Computed values

Compound & Space group & System & Theory & Result & expt. \\
\hline
Au3TaS2Te2 & Cmm2 & Sb substituting for S, under -0.8% of biaxial strain in the (010) plane (on the ordered crystal's own axes), 1 in 8 & mBJ & calculated largest gap near E$_{F}$ 1.224 eV; calculated energy separation between the highest filled and lowest empty states 0.000 eV & - \\
rhombohedral MoNW(11$\bar{2}$0) slab & R3m & 7.2 Å thick layer & DFT (PBEsol) & D(E) averaged from about 0.2 eV below to about 0.2 eV above E$_{F}$ 0.802 states/eV per atom & - \\
Ag3AuS2 & R32 & (0001) surface, 5.5 Å film & HSE06@PBE & IP 5.90 eV & - \\
monoclinic Ga$_{3}$InO$_{6}$ & Cm & point defect V$_\text{O}^{0}$ (site 2 of 6), 30-atom simulation cell & HSE06@PBE & calculated largest gap near E$_{F}$ 3.163 eV; calculated energy separation between the highest filled and lowest empty states 3.163 eV & In0.5Ga1.5O3 (alloy, monoclinic beta-Ga2O3 type (dominant), C2/m): band gap 4.55 eV (film) \\
monoclinic HfTa$_{4}$C$_{5}$ (tetratantalum hafnium pentacarbide) & C2/m & - & DFT (PBEsol) & lattice constant a 10.48 Å; b lattice parameter 3.159 Å; lattice constant c 7.750 Å & - \\
NaLi3Nb4O12 & R3 & - & DFT (PBEsol) & mixing enthalpy with respect to R3c LiNbO$_{3}$ and R3c NaNbO$_{3}$ 14.05 meV atom⁻¹ & - \\
trigonal CHfNZr(11$\bar{2}$0) slab & P3m1 & 9.6 Å thick layer & DFT (PBEsol) & E$_{vac}$ − E$_{F}$ 3.55 eV & - \\
2H-tungsten ditelluride & P6$_{3}$/mmc & two-dimensional crystal, 3 monolayers & PBE0@PBE & IP 5.14 eV & - \\
hexagonal Li$_{5}$Mg(10$\bar{1}$0) slab & P$\bar{6}$2m & 18.3 Å thick layer & DFT (PBEsol) & E$_{vac}$ − E$_{F}$ 2.95 eV & - \\
hexagonal C$_{2}$SiTa(10$\bar{1}$0) slab & P6$_{3}$mc & 8.3 Å thick layer & DFT (PBEsol) & D(E) averaged from about 0.2 eV below to about 0.2 eV above E$_{F}$ 0.206 states/eV per atom & - \\
tetragonal Ga$_{2}$InPSb$_{2}$(100) slab & I$\bar{4}$m2 & 8.5 Å thick layer & PBEsol+D3(BJ) & calculated lowest direct bandgap 0.185 eV & - \\
trigonal AlN$_{2}$W(11$\bar{2}$0) slab & P3m1 & 8.9 Å thick layer & DFT (PBEsol) & mean NN distance 1.879 Å; extent of the slab's atomic coordinates along the surface normal 7.684 Å; shortest nearest-neighbor distance 1.818 Å & - \\